Calculated properties

formula & symmetry & case & experiment & method & remark & result \\
\hline
AlMoV$_{6}$ & Amm2 & Ga$_{Al}$, 1 out of 4 & - & DFT-PBEsol & - & average DOS within approximately ±0.4 eV of the Fermi level 1.076 states/eV per atom \\
InAgPdRh(1 1 0) surface & F-43m & 6.7 Å thick film & - & DFT-r2SCAN & - & average nearest-neighbor distance 2.721 angstrom; slab thickness between the outermost nuclei 4.766 angstrom; shortest interatomic distance d$_{min}$ 2.681 angstrom \\
Ta3Mo & P4/nmm & (101) surface, 9.4 Å film & - & DFT-PBEsol & - & E$_{vac}$ − E$_{F}$ 3.8 eV \\
AlAg$_{7}$ & C2/m & Vac$_{Ag}^{0}$ (next to 12 Ag), periodic cell with 32 atoms & - & DFT-r2SCAN & - & mean outward NN displacement Δr around the defect -0.034 angstrom; maximum atomic displacement in the host lattice 0.063 angstrom \\
Al$_{5}$Ga$_{2}$InAs$_{8}$ & Cm & Vac$_{Al}^{0}$ (site 2 of 5), periodic cell with 32 atoms & - & DFT-r2SCAN & doubtful: the moment doesn't fit the electron count, so bands are partly filled on this k-mesh & total spin moment per cell 1.111 μB; largest atomic spin magnetic moment 0.323 μB \\
germanium monosulfide & P3m1 & two-dimensional crystal, 3 layers thick & GeS (Pnma): band gap = 1.6 eV (nanostructure, 60 layers, absorption edge) & DFT-HSE06 & - & theoretical energy band gap 0.9 eV \\
ZnCd$_{2}$Te$_{3}$ & Cc & - & - & DFT-r2SCAN & - & theoretical minimum direct energy gap 1.316 eV \\
CoLa$_{2}$MgC & P4/mmm & - & - & HSE12s & - & average DOS within approximately ±0.4 eV of the Fermi level 0.544 states/eV per atom \\